DFT results

Crystal	Space group	System	Theory	Remark	Result	lab value
KAgFeSe2	I-4m2	-	r2SCAN	-	magnetization M 0.00 μ_B/atom	-
NaNiO2	Cc	-	r²SCAN+U	the magnetic order is undecided	magnetization M 0.25 μ_B/atom	-
Lu7Ir2Te2	Imm2	-	PBE	-	atomic volume 25.4 Å³/atom	-
SrZn2P2	P-3m1	-	evGW0 from PBE	-	Eg^dir (evGW₀) 1.86 eV	smallest direct gap = 1.89 eV (powder, diffuse reflectance)
Ba2Mn2CuAlP4	P-4m2	-	r2SCAN	-	atomic volume 20.8 Å³/atom	-
cubic AlP	-	-	DD-RSH-CAM	-	calculated E_gap 2.51 eV	band gap = 2.45 eV (zincblende, 298 K, indirect)
GeSb4Se4	P-3m1	-	r²SCAN+D4	-	magnetization M 0.00 μ_B/atom	-
anorpiment (As2S3)	-	-	r²SCAN+D4	-	atomic volume 25.0 Å³/atom	volume = 24.42 Å³/atom (diffraction)
CoMn(TeO3)2	Cm	-	r²SCAN+U	-	magnetization M 0.00 μ_B/atom	-
C15 HfFe2	Fd-3m	transition: Curie	PBE force theorem, mean field	-	TC (MFA, magnetic force theorem) 1359 K	-
BaSi2O2N2	P21	-	r2SCAN	-	magnetization M 0.00 μ_B/atom	-
CsNa2TaS4	I-42m	-	G0W0@r²SCAN	-	calculated difference between the direct and fundamental G0W0 band gaps without excitonic effects 0.00 eV	-